Simulation summary

Q: What does mBEEF give for rhombohedral KNbO3 (space group R3m)?
A: The mean atomic volume is 13.4 Å³ per atom.
In experiments on KNbO3 (P4mm), the volume is 12.98 Å³/atom (diffraction).

Task: estimate the rev-vdW-DF2 result for trigonal AlAsSiS (space group P3m1) ((0001) biaxial strain, ε = +0.5%).
Answer: mean atomic volume 22.8 Å³ per atom

Task: estimate the DFT-r2SCAN result for tetragonal Al₅N₂P₂Sb (space group I4̄m2).
Answer: mean atomic volume 16.9 Å³ per atom

Task: estimate the DFT-PBEsol result for Cd6LaSc (space group P4/mmm).
Answer: mean atomic volume 22.2 Å³ per atom

Task: estimate the mBEEF result for Zr3IrCoNiAl3 (space group P-6).
Answer: mean atomic volume 16.0 Å³ per atom

Task: estimate the CHGNet 0.3.0 (machine-learned potential) result for tetragonal NpRh₂Ge₂ (space group I4/mmm).
Answer: mean atomic volume 18.0 Å³ per atom

Q: What does MS1 give for rhombohedral Ga₃Al₂P₄As (space group R3m) ((0001) biaxial strain, ε = +1%)?
A: The mean atomic volume is 21.3 Å³ per atom.

Q: What does DFT-r2SCAN give for tetragonal Y₆Ru₄ZnCd (space group P4/mmm) (at p = 1 GPa)?
A: The mean atomic volume is 20.9 Å³ per atom.

Q: What does MS0 give for Cs2SrTe2O8 (space group R-3m)?
A: The mean atomic volume is 20.0 Å³ per atom.

Task: estimate the DFT-r2SCAN result for Hf3Al (space group Pm-3n).
Answer: mean atomic volume 20.5 Å³ per atom

Task: estimate the DFT-HSE06 result for orthorhombic Ba₂ZnBi₂ (space group Ibam) (uniaxially strained by +1.2% along [010]).
Answer: mean atomic volume 38.2 Å³ per atom
In the lab, unstrained Ba2ZnBi2 (Ibam) shows a volume of 36.96 Å³/atom (200 K, diffraction).

Q: What does HSEsol+SOC give for Ca2PdAu3In2 (space group P3m1)?
A: The mean atomic volume is 21.1 Å³ per atom.